Computed values

* Cd2SiO4 in Fddd, temperature: 300, carriers: electrons, doping: 19: r2SCAN's bands with HSE06's correction to the gap (with spin-orbit coupling) calculated band gap in the presence of spin-orbit coupling 3.20 eV
* Zn2NiGeO5 in Cm: r²SCAN (remark: the magnetic order is undecided) net magnetization 0.2 μ_B/atom
* KScS2 in R-3m: HSE06 calculated direct band gap 3.70 eV
* Ca5AuGa2 in I4/mcm: r²SCAN crystallographic density D_x 3.91 g/cm^3, energy above the lowest-energy combination of other phases 32 meV atom⁻¹, E_coh 2.94 eV per atom, density of states at the Fermi energy 0.68 per eV per atom
* LiMg4Sn2 in P4/mmm: PBEsol mean atomic volume 23 A^3/atom
* CaHgCl4 in P2_1/c: r2SCAN+rVV10 crystallographic density D_x 3.90 g/cm^3, E_coh 3.15 eV per atom
* TlBi in Cmcm: r2SCAN+rVV10 net magnetization 0.0 μ_B/atom
* La2ThBe3Si3 in P6_3/mcm: PBEsol crystallographic density D_x 5.94 g/cm^3, density of states at the Fermi energy 0.61 per eV per atom
* BiO(IO3) in Pca2_1: r2SCAN+rVV10 mean atomic volume 15 A^3/atom; vs measured: volume = 14.96 Å³/atom (296 K, diffraction)
* KRhSeS in P3m1, temperature: 300: PBEsol κ_L in the highest-conductivity direction (BTE, PBEsol, 300 K) 11.49 W m-1 K-1, lowest directional κ_L at 300 K from the PBEsol phonon Boltzmann transport equation 2.49 W m-1 K-1, ratio of κ_ph in the most conductive direction to that in the least conductive (300 K, Boltzmann equation, PBEsol) 4.62, average lattice thermal conductivity of the isotopically pure crystal at 300 K (BTE, PBEsol) 8.66 W m-1 K-1, average fractional linewidth Γ/ω at T = 300 K from the phonon BTE with PBEsol force constants 0.9 %, PBEsol BTE phonon MFP at 50% thermal conductivity accumulation at 300 K 33.6 nm
* ThRhAu in P4/nmm: phonons alone in PBEsol, at 300 K electron mean free path λ (300 K) 11.3 nm
* YOBr2 in C2/m: r2SCAN+rVV10 calculated Kane energy parameter of the lowest vertical band-to-band transition 0.01 eV